DFT results

compound	symmetry	case	functional	atomic volume [Å^3/atom]	measured
CaH2	Fm-3m	started as fluorite	GGA-PBEsol	13	CaH2 (Pnma): volume = 11.98 Å³/atom (diffraction)
LiVPO	Pmma	-	r²SCAN	13	-
Ca2LaPt2PdPb3	#38	-	GGA-PBEsol	23	-
Zr2IClBr4	#8	Cm chemical order, 67% hetero-pairs	HSE06+D3	34	-
BaFeS2O8	#164	uniaxial strain ∥ [0001]: -0.75%	PET-OMat-S (machine-learned potential)	15	-
Pb7Se6Te	#12	-	PET-OMat-S (machine-learned potential)	31	-
In3GaPAs3	#8	under biaxial strain of -1% in the (001) plane	GGA-PBEsol	26	-
MgCu2TiTe4	#121	-	PET-OMat-S+D3(BJ) (machine-learned potential)	28	-
Ag2Al	#65	uniaxial strain ∥ [010]: -1%	SevenNet-l3i5 (machine-learned potential)	17	-
In4BAs3Sb2	R3m	+1.5% biaxial strain in the (11-20) plane	BEEF-vdW	30	-
C10H4Br2N4S4	#14	pressurized to 3 GPa	DFT-LDA	12	C10H4Br2N4S4 (P21/c) at ambient pressure: volume = 15.41 Å³/atom (296 K, diffraction)
NaLiZnTe2	#119	-	PET-OMAD-S (machine-learned potential)	26	-
SiC	#115	under biaxial strain of -0.5% in the (001) plane	DFT-LDA	10	unstrained SiC (R3m): volume = 10.33 Å³/atom (diffraction)
Ni2BC	Cc	-	GGA-PBEsol	8	-
Mg3NbIr4	#141	-	PET-OMat-S (machine-learned potential)	15	-
orthorhombic tridymite (SiO2)	#20	-	MACE-MPA-0 (machine-learned potential)	16	volume = 15.08 Å³/atom (diffraction)